Calculated properties

compound  symmetry  system  method  remark  result  experiment
ordered Li6W0.5Mo0.5N4  P-4m2, tetragonal  -  HSE06@PBE  -  calculated Eg^dir 4.239 eV  -
ordered Na0.5Li0.5NbO3  R3, rhombohedral  external pressure of 4.5 GPa  r²SCAN  -  calculated band gap 3.6 eV  -
ordered Sn0.25Si0.75O2  C2, monoclinic  using the GeSi3O8 cell parameters  GGA-PBEsol  -  calculated Eg^dir 3.485 eV  -
GeSSe  P3m1, trigonal  -  rev-vdW-DF2  -  second-order elastic constant C44 10.03 GPa  -
TaSiC2  R3m, rhombohedral  -  GGA-PBEsol  -  average volume per atom 12 Å³/atom  -
Ru3IrO8  Cmmm  +1% biaxial strain in the (010) plane  GGA-PBE  -  electronic DOS in a window of about ±0.4 eV centered on the Fermi energy 0.588 states/eV per atom; E_strain 3.954 meV/atom; average in-plane normal stress (+ tensile, − compressive) 6.162 GPa  -
WNbS2Se2  P3m1, trigonal  biaxially strained by +1.6% in the (0001) plane  PBE+D3(BJ)  -  electronic DOS in a window of about ±0.2 eV centered on the Fermi energy 0.482 states/eV per atom  -
Pt2Co3Ni3  P4mm  -  EAM (force field)  without LO-TO splitting  highest optical phonon frequency at Γ 283 cm^-1  -
Sr2TiNbO6  P4/mmm, tetragonal  +1.6% equibiaxial strain in (110), other strain components zero  GGA-PBEsol  -  calculated band gap 0.0 eV  -
NbTa2  P-3m1  -  MACE-MPA-0 (machine-learned potential)  without LO-TO splitting  highest optical phonon frequency at Γ 161 cm^-1  -
silica  P6_222, hexagonal  biaxially strained by +1.6% in the (10-10) plane  MACE-MPA-0 (machine-learned potential)  -  average volume per atom 14 Å³/atom  unstrained SiO2 (P6222): volume = 13.23 Å³/atom (diffraction)
wurtzite mercury telluride  -  -  GGA-PBE  -  lowest Γ-point phonon frequency excluding acoustic modes (imaginary reported as negative) 19.96 cm^-1  -
Rb2MnTe2  Ibam, orthorhombic  external pressure of 4 GPa  GGA-PBE  -  magnetic moment 1.0 μ_B/atom  -
AgCuCl2  P3m1, trigonal  biaxially strained by +1.2% in the (0001) plane  AM05  without LO-TO splitting  highest optical phonon frequency at Γ 242 cm^-1  -
TiGeO4  Cmmm, orthorhombic  -  SevenNet-0 (machine-learned potential)  -  average volume per atom 10 Å³/atom  -
CuAu-I ordered In0.5Ga0.5As  -  -  rSCAN  -  average volume per atom 26 Å³/atom  -